Simulation summary

| Crystal | Space group | Case | Method | Remark | Volume [Å³ per atom] | measured |
|---|---|---|---|---|---|---|
| Ga2SeS | P1 | - | PET-OMat-S+D3(BJ) (machine-learned potential) | - | 23.1 | - |
| Rb2AuH5 | I4mm | +1.2% biaxial strain in the (001) plane | PET-MAD-S 1.6+D3(BJ) (machine-learned potential) | - | 18.7 | - |
| trigonal GaAl₂PAs₂ | P3m1 | -1.2% biaxial strain in the (0001) plane | ωB97X | - | 21.6 | - |
| trigonal MgHg₃Te₄ | P3m1 | - | BLYP | - | 38.6 | - |
| orthorhombic Sc₂TiSe₄ | Cmmm | - | PET-OMat-S (machine-learned potential) | - | 22.3 | - |
| cubic BAs | - | - | PBEsol+D3(BJ) | - | 13.3 | volume 13.63 Å³/atom (diffraction) |
| NiPSe3 | C2/m | +2.4% biaxial strain in the (001) plane | r2SCAN+rVV10 | not the ground state | 22.4 | - |
| trigonal InAl₂P₂As | P3m1 | - | PET-MAD-S 1.6 (machine-learned potential) | - | 23.0 | - |
| stannite-type Cu₂CdSnTe₄ | - | -0.8% uniaxial strain along [001] | MACE-MPA-0 (machine-learned potential) | - | 31.2 | - |
| orthorhombic Ca₂Zn₄B₄ON | Cmmm | - | BEEF-vdW | - | 12.7 | - |
| cyclohexaselenium (Se) | - | at 2 GPa | rVV10 | - | 25.3 | Se (R-3) at ambient pressure: volume 27.51 Å³/atom (diffraction) |
| AuCd2AlSe4 | I-42m | - | r2SCAN+D3(BJ) | - | 26.1 | - |
| WC-type WN | - | - | PET-OMat-S (machine-learned potential) | - | 10.4 | volume 10.23 Å³/atom (diffraction) |
| W5Mo3 | P-4m2 | - | mBEEF | - | 15.6 | - |
| OsSb2 | Pnnm | - | revTPSS | - | 21.2 | volume 20.95 Å³/atom (diffraction) |
| cubic LiPdGa₂ | Fm-3m | - | PBEsol | - | 14.1 | volume 13.87 Å³/atom (diffraction) |
| trigonal MgHg₅S₃Se₃ | P3m1 | - | PBEsol | - | 26.6 | - |
| Cs2SrS2O8 | R-3m | - | r2SCAN | - | 16.7 | - |
| monoclinic NaHS | P2₁/m | - | HSE06 | - | 17.3 | - |
| GaAlP2 | R-3m | +3% biaxial strain in the (0001) plane | SOGGA | - | 21.4 | - |
| tetragonal Ag₂HgGeSe₄ | I-4 | - | r2SCAN | - | 26.6 | - |
| hexagonal CaO | P6₃/mmc | - | rigid-ion Morse (force field) | - | 13.7 | CaO (Fm-3m): volume 13.92 Å³/atom (300 K, diffraction) |
| tetragonal Cd₂SeTe | P-4m2 | -0.75% uniaxial strain along [001] | HSE06 | - | 32.0 | - |
| tetragonal FeO₂ | P4₂nm | -0.8% uniaxial strain along [100] | PBEsol | - | 8.6 | unstrained FeO2 (P1): volume 14.21 Å³/atom (diffraction) |
| monoclinic Mg₃CdO₂S₂ | C2 | - | SevenNet-l3i5+D3(BJ) (machine-learned potential) | - | 17.1 | - |
| CaMnCr4Se8 | F-43m | - | r2SCAN | - | 23.0 | - |
| tetragonal RuRh₂Zn | P4/mmm | - | MACE-MPA-0 (machine-learned potential) | - | 13.9 | - |
| monoclinic MgY₂F₈ | C2/m | - | r2SCAN+D3(BJ) | - | 12.8 | - |
| orthorhombic Li₅AgCu₄ | Cmmm | -1.5% uniaxial strain along [100] | HSE12 | - | 14.3 | - |
| In4PSb3 | Amm2 | - | PET-OMAD-S (machine-learned potential) | - | 32.1 | - |
| trigonal Sc₂HfAu₂ | P-3m1 | - | BLYP | - | 23.0 | - |
| rhombohedral TlGaF₆ | R-3 | - | r2SCAN | - | 13.3 | - |